Computed values

Calculations on monoclinic KO<sub>3</sub>S<sub>2</sub> (Cc) with r2SCAN yield a V/N of 18.3 Å^3/atom. As measured, KO3S2 (Cc) has a volume of 18.19 Å³/atom (diffraction). With r2SCAN, we obtain for Sc2MgRh5B2 (P4/mbm) a V/N of 13.4 Å^3/atom. With r2SCAN, we obtain for LaPd2Ga (R-3m) a V/N of 20.7 Å^3/atom. With r2SCAN, we obtain for tetragonal CoHf<sub>5</sub>Mn<sub>4</sub> (P4/mmm) a V/N of 16.6 Å^3/atom. Calculations on tetragonal Ga<sub>16</sub>La<sub>4</sub>Rh<sub>3</sub> (P4/mmm) with r2SCAN yield a V/N of 19.5 Å^3/atom. With r2SCAN, we obtain for tetragonal Cd<sub>2</sub>GaO<sub>4</sub>Rb (I-42m) a V/N of 15.4 Å^3/atom. With r2SCAN, we obtain for tetragonal ordered Hf<sub>0.25</sub>Ti<sub>0.75</sub>Mn (P4/mmm) a V/N of 15.6 Å^3/atom. With r2SCAN+rVV10, we obtain for C16H18OS (P-1) a V/N of 9.0 Å^3/atom. Calculations on monoclinic Fe<sub>12</sub>La<sub>2</sub>P<sub>7</sub> (Pm) with r2SCAN yield a V/N of 13.7 Å^3/atom. Calculations on hexagonal Ca<sub>2</sub>CuPt<sub>3</sub> (P6<sub>3</sub>/mmc) with r2SCAN yield a V/N of 18.1 Å^3/atom. Calculations on rhombohedral AlBa<sub>2</sub>Cu (R3m) with r2SCAN+rVV10 yield a V/N of 38.4 Å^3/atom. Calculations on monoclinic C<sub>20</sub>H<sub>14</sub>O<sub>2</sub>S<sub>2</sub> (C2/c) with r2SCAN+rVV10 yield a V/N of 10.2 Å^3/atom. With r2SCAN, we obtain for monoclinic IrO<sub>6</sub>W (P2<sub>1</sub>/c) a V/N of 12.8 Å^3/atom. Calculations on orthorhombic Ag<sub>2</sub>Sr (Imma) with r2SCAN yield a V/N of 25.5 Å^3/atom. When it is measured, the volume is 25.57 Å³/atom (diffraction). Calculations on tetragonal B<sub>2</sub>GeNi<sub>5</sub> (I4/mcm) with r2SCAN yield a V/N of 9.7 Å^3/atom. Calculations on hexagonal C<sub>3</sub>GaTi<sub>2</sub>Zr<sub>2</sub> (P6<sub>3</sub>/mmc) with r2SCAN yield a V/N of 13.6 Å^3/atom. Calculations on RbAgHfTeSeS (P21/m) with r2SCAN+rVV10 yield a V/N of 26.8 Å^3/atom. With r2SCAN, we obtain for monoclinic O<sub>6</sub>PuRb<sub>3</sub>Tl<sub>2</sub> (C2/m) a V/N of 20.0 Å^3/atom. Calculations on orthorhombic NpPt (Cmcm) with r2SCAN yield a V/N of 23.3 Å^3/atom. With r2SCAN, we obtain for rhombohedral Ag<sub>6</sub>F<sub>12</sub>Sc (R-3) a V/N of 14.7 Å^3/atom. Calculations on monoclinic InRbSb (C2/m) with r2SCAN+rVV10 yield a V/N of 34.9 Å^3/atom. With r2SCAN+U, we obtain for hexagonal Mn<sub>2</sub>O<sub>6</sub>RaSr (P6<sub>3</sub>/mmc) a V/N of 12.6 Å^3/atom. Calculations on triclinic C<sub>16</sub>H<sub>14</sub>N<sub>2</sub>O<sub>3</sub>S (P-1) with r2SCAN+rVV10 yield a V/N of 9.5 Å^3/atom. Calculations on CsCl-type TbTl with r2SCAN yield a V/N of 27.0 Å^3/atom. In the lab, it shows a volume of 26.58 Å³/atom (diffraction). With r2SCAN, we obtain for monoclinic Ag<sub>8</sub>GaZn<sub>2</sub> (C2/m) a V/N of 16.6 Å^3/atom. Calculations on monoclinic AgCl<sub>4</sub>MgTl (P2<sub>1</sub>/m) with r2SCAN+rVV10 yield a V/N of 25.8 Å^3/atom. Calculations on C18H24N6NiS4 (C2) with r2SCAN+rVV10 yield a V/N of 10.0 Å^3/atom. Calculations on orthorhombic Ba<sub>2</sub>Cu<sub>3</sub>FO<sub>6</sub>Y (Pmmm) with r2SCAN+U yield a V/N of 13.7 Å^3/atom. Calculations on triclinic C<sub>16</sub>H<sub>28</sub>N<sub>2</sub>O<sub>16</sub>S<sub>2</sub> (P-1) with r2SCAN+rVV10 yield a V/N of 8.9 Å^3/atom. Calculations on GaPOSe3 (P1) with r2SCAN yield a V/N of 24.3 Å^3/atom. Calculations on monoclinic C<sub>7</sub>H<sub>8</sub>Cl<sub>2</sub>O<sub>4</sub> (C2) with r2SCAN+rVV10 yield a V/N of 10.9 Å^3/atom. In the lab, it shows a volume of 11.42 Å³/atom (100 K, diffraction). Calculations on trigonal STl<sub>2</sub> (P31m) with r2SCAN+rVV10 yield a V/N of 28.9 Å^3/atom. In the lab, STl2 (R3) shows a volume of 28.91 Å³/atom (diffraction).